According to r2SCAN meta-GGA, Mn₂NiCuAs₂ (Pmn2₁) has a formation energy of -0.31 eV per atom.

At the DFT (PBEsol) level, CsAl₂F₇ (Cmcm) (compare: mixture) shows a volume in PBEsol of 14.39 Å³ per atom and a formation energy in PBEsol of -3.439 eV per atom.

According to r2SCAN meta-GGA, Lu6Ni2Pd (Immm) has a computed band gap of 0.00 eV.

At the r2SCAN+U+rVV10 level, Li₅MnCl₇ (P2/m) shows a computed least direct gap of 2.68 eV.

According to r2SCAN meta-GGA, LaAcUO₆ (P3m1) has a density of 8.63 g/cm³, an energy above competing phases of 3 meV/atom and a cohesive energy of 6.97 eV/atom.

According to r2SCAN meta-GGA, Ca2Pt2Sn (C2/c) has a net magnetic moment of 0.00 μB per atom.

At the r2SCAN meta-GGA level, MnBe₅ (P3̄m1) shows a bulk modulus of 118 GPa.

At the r2SCAN meta-GGA level, LiBaTaO₄ (I4̄) shows a density of 5.58 g/cm³, an energy above competing phases of 108 meV/atom and a cohesive energy of 6.27 eV/atom.

At the r2SCAN meta-GGA level, PrFe₂Si₂ (I4/mmm) (NM calculation) shows a density of 6.47 g/cm³ and a states at Fermi level of 0.597 per eV per atom.

At the r2SCAN+rVV10 level, Na₂Fe₂OS₂ (I4/mmm) shows a largest atomic moment of 3.18 μB, a magnetisation of 0.00 T and a lead of parallel spins over the best other order of -29 meV per magnetic atom.

According to HSE06+D3, LaBiS₃ (Pnma) has a computed band gap of 2.37 eV.

According to r2SCAN meta-GGA, KNbSn3 (Pm-3m) has a formation energy of -0.02 eV per atom.

At the r2SCAN+rVV10 level, Na₅Tl₂Cl₇ (Cmmm) shows a computed least direct gap of 2.61 eV.

According to r2SCAN+rVV10, HfAsPS2 (R3m) has a density of 4.98 g/cm³, an energy above competing phases of 53 meV/atom and a cohesive energy of 4.92 eV/atom.

According to DFT (PBE), Co₂O(PO₄) (I4₁/amd) has a shear modulus of 25 GPa and a Young's modulus of 72 GPa.

When CeRhSi2 (Cmcm) is measured, the band gap is 0 eV (a metal, no gap). According to r2SCAN meta-GGA, CeRhSi2 (Cmcm) has a computed band gap of 0.00 eV.